Calculated properties

Crystal & Space group & System & lab value & Functional & Result \\
\hline
Pb2TiSnO6 & Pmm2 & - & - & DFT-PBEsol & volume 13.1 Å³/atom \\
Ge3Pb5O8 & Imm2 & - & - & DFT-PBEsol & mean electron effective mass 0.35 m_e \\
thortveitite-type yttrium pyrosilicate & - & -0.8% isotropic strain within the (100) plane & unstrained Y2Si2O7 (C2/m): volume 12.91 Å³/atom (100 K, diffraction) & MACE-MPA-0+D3(BJ) (machine-learned potential) & volume 13.1 Å³/atom \\
rock salt lithium bromide & - & at 20 gigapascals & LiBr (NaCl structure, Fm-3m) at ambient pressure: band gap 7.6 eV & DFT-HSE06 & calculated band gap 6.92 eV \\